Au2O5Sc2Se2Sr3 [I4/mmm] was studied in DFT (PBEsol), where its volume per atom equals 16.5 Å3/atom. Au3Cu5 [Cmmm] was studied in DFT (PBEsol), where its volume per atom equals 13.6 Å3/atom. Within PET-MAD-S 1.6 (machine-learned potential), Al2MgSi2 [P-3m1] is found to have a volume per atom of 19.1 Å3/atom. Within r2SCAN meta-GGA, Ta3Ti2W [Cmmm] is found to have a volume per atom of 17.3 Å3/atom. ordered SnS0.25Se0.25Te0.5 [R-3m] (at 3 gigapascals) was studied in DFT-LDA, where its volume per atom equals 25.9 Å3/atom. CoMo2 [I4/mcm] was studied in DFT (PBEsol), where its volume per atom equals 13.6 Å3/atom. Li2MgSiSe4 [I-4] was studied in DFT-LDA, where its volume per atom equals 22.7 Å3/atom. Within PET-OMat-S (machine-learned potential), C4V3Zr [Pmmm] is found to have a volume per atom of 10.0 Å3/atom. ordered Ta0.5Nb0.5W5 [P-1] was studied in DFT (PBEsol), where its volume per atom equals 15.9 Å3/atom. Within DFT (PBEsol), AlTeSe [P1] is found to have a volume per atom of 24.1 Å3/atom. Ag2Mg2PdSn [Cm] was studied in r2SCAN meta-GGA, where its volume per atom equals 17.9 Å3/atom. Br3HgLi [C2/m] was studied in DFT-LDA, where its volume per atom equals 26.9 Å3/atom. GdInPd2 [Fm-3m] was studied in BEEF-vdW, where its volume per atom equals 20.6 Å3/atom. When it is measured, the volume is 19.27 Å³/atom (diffraction). Mg2NF [I41/amd] (at 5 GPa) was studied in DFT (PBEsol), where its volume per atom equals 10.5 Å3/atom. In experiments on Mg2NF (I41/amd) at ambient pressure, the volume is 11.00 Å³/atom (diffraction). AuCoCuSn [P3m1] was studied in PET-OMat-S (machine-learned potential), where its volume per atom equals 17.5 Å3/atom. Within DFT-LDA, Mo3Ta2 [Fmmm] is found to have a volume per atom of 15.9 Å3/atom. AlIrTaTi [F-43m] was studied in MS2 (remark: not the ground state), where its volume per atom equals 15.5 Å3/atom. Ti5W [P-1] was studied in HSE06 hybrid DFT, where its volume per atom equals 16.9 Å3/atom. Within r2SCAN+D3(BJ), titanium nitride is found to have a volume per atom of 9.4 Å3/atom. As measured, it has a volume of 9.51 Å³/atom (diffraction). Within r2SCAN meta-GGA, CsPbBr3 [Cmcm] is found to have a volume per atom of 38.9 Å3/atom. Experimentally, CsPbBr3 (Pnma) has a volume of 39.66 Å³/atom (293 K, diffraction). CaS3Sn2 [I4/mmm] was studied in HSE06 hybrid DFT, where its volume per atom equals 24.3 Å3/atom. Within r2SCAN+D3(BJ), CdI2-type silicon disulfide (-0.5% uniaxial strain parallel to [11-20]) is found to have a volume per atom of 18.1 Å3/atom. Experiment gives unstrained SiS2 (I-42d) a volume of 21.34 Å³/atom (diffraction). ordered CsBa0.25Sr0.75Bi [I-42m] ((001) in-plane biaxial strain of +1.6%) was studied in DFT (PBEsol), where its volume per atom equals 50.3 Å3/atom. Within PBEsol+D3(BJ), wurtzite boron phosphide is found to have a volume per atom of 11.3 Å3/atom. Measurements on BP (F-43m) find a volume of 11.68 Å³/atom (diffraction).